DFT results

Formula  Symmetry  System  Theory  Remark  V/N [A^3/atom]  lab value
elemental fluorine  Fmmm  external pressure of 1 GPa  HSE06+D3  doubtful: two programs disagree under rVV10  14.3  -
MnTi4Hf  C2/m  -  HSE06  -  16.6  -
TaAl3  Pm-3m  -  HSE06  -  15.7  TaAl3 (I4/mmm): volume 15.75 Å³/atom (293 K, diffraction)
MgGeP2O8  C2/m  -  r²SCAN+D3(BJ)  -  10.3  -
dihafnium silicide  I4/mcm  -  SevenNet-l3i5 (machine-learned potential)  -  18.7  -
ordered CuGeS0.5Te1.5  R3m  -  N12  -  20.5  -
ordered MgAs0.5P1.5  C2  -  HSE06  -  22.1  -
Zn2Cd3MgSe6  P3m1  (11-20) plane strained biaxially by +1.6%  r2SCAN  -  26.8  -
CrB-type vanadium monoboride  Cmcm  (100) plane strained biaxially by +1.2%  PET-OMAD-S (machine-learned potential)  -  9.0  unstrained VB (Cmcm): volume 9.43 Å³/atom (diffraction)
In2PdLaSi  Imm2  -  LDA  -  21.0  -
InRb2CsBr4  P2/m  -  PBEsol  -  40.2  -
InRh2Ru  Fm-3m  -  LDA  -  14.8  -